We ran PBE+D3(BJ) on a (100)-oriented LiCsTeO₄ surface (#82) (6.0 Å thick) and found that its calculated band gap is 3.10 eV.

In experiments on InSbSe3 (Pnma), the band gap is 0.92 eV (optical measurement). We ran HSE06 on InSbSe₃ (#160) and found that its calculated band gap is 0.55 eV.

When Sn3Ge3SeS2Te3 (Cm) is calculated with HSE06@PBE, the calculated band gap is 0.28 eV.

We ran LDA on a (100)-oriented Ag₂NaSbS₄ surface (#121) (15.2 Å thick) and found that its calculated band gap is 0.85 eV.